Simulation summary

Calculations on La3GdO in P4/mmm with DFT (PBEsol) yield a net magnetization of 0.0 μB/atom.

With HSE06 hybrid DFT, we obtain for Ga5Sb3Se3 in Pmm2 a theoretical bandgap of 0.8 eV.

As measured, unstrained C10H12N2O8S2 (P-1) has a volume of 10.53 Å³/atom (diffraction). With rVV10, we obtain for C10H12N2O8S2 in P-1 (-2% biaxial strain in the (001) plane) a mean atomic volume of 10 Å^3/atom.

Calculations on TiRu5Al4 in P4/mmm with WC yield an electronic density of states near the Fermi level (within about 0.2 eV) of 0.772 states/eV per atom.

Calculations on CuCo8Hf3 in R3m with DFT (PBEsol) yield a net magnetization of 0.4 μB/atom.

With DFT (PBEsol), we obtain for MgUSr2O6 in Fm-3m a mean atomic volume of 14 Å^3/atom.

With DFT (PBEsol), we obtain for Co4Ga3Sn in P4/mmm a mean atomic volume of 12 Å^3/atom.

With WC, we obtain for PbCsSiO3F in P-6m2 a mean atomic volume of 20 Å^3/atom.